DFT results

## barite-type BaCrO₄
PBE0 results
calculated E_g: 5.3 eV
measured: band gap = 2.63 eV

## LaPt in #63
HSE06 results
formation energy per atom: -1.3 eV per atom
measured: formation enthalpy = -199 kJ/mol (298 K, high temperature calorimetry)

## rutile MnF2 in P42/mnm
HSEsol results
elastic tensor component C33: 177 GPa
elastic tensor component C44: 30.0 GPa
elastic tensor component C66: 75.1 GPa
measured: C33 = 167.6 GPa (rutile, single crystal, resonance frequency), C44 = 30.9 GPa (295 K, average of earlier room-temperature measurements), C66 = 74.42 GPa (single crystal, 200 K, ultrasonic velocity)

## LaAuSb₂ in #129
RPBE results
formation energy per atom: -0.8 eV per atom